{"compound": "cubic Hf6Ni8Be15", "space_group": "Fm-3m", "system": "(111) surface plane, NM calculation", "method": "r²SCAN", "surface energy [J/m²]": 2.44}
{"compound": "orthorhombic TiFeB3", "space_group": "Cmcm", "method": "r²SCAN", "theoretical band gap [eV]": 0.00}
{"compound": "trigonal InRu2O6", "space_group": "P321", "method": "r²SCAN", "remark": "with most of the surface rearranged", "elongation of the equilibrium shape": 1, "flatness of the equilibrium shape": 1.19, "mean surface energy of the equilibrium shape [J/m²]": 1.14, "formation energy of a 5 nm particle [eV per atom]": -1.087, "share of the equilibrium shape on {0001} [%]": 1.5}
{"compound": "Ti6Co7Al16", "space_group": "Fm-3m", "system": "(210) surface", "method": "r²SCAN", "surface energy [J/m²]": 2.16}
{"compound": "hexagonal Pd2As", "system": "(30-32) surface plane", "method": "r²SCAN", "surface energy [J/m²]": 0.83}
{"compound": "orthorhombic HfGeTe4", "space_group": "Cmc21", "method": "HSE", "theoretical band gap [eV]": 0.68, "measured": "optical gap = 0.6 eV (assuming an indirect gap, at room temperature, from a Tauc plot of absorption)"}
{"compound": "hexagonal TlMo3Se3", "space_group": "P63/m", "method": "r²SCAN", "shear modulus [GPa]": 21, "Young's modulus [GPa]": 53}
{"compound": "hexagonal Mg7Ga", "space_group": "P-6m2", "method": "r²SCAN", "density [g/cm³]": 2.29, "energy above competing phases [meV/atom]": 48, "cohesive energy [eV/atom]": 1.87, "states at Fermi level [per eV per atom]": 0.33}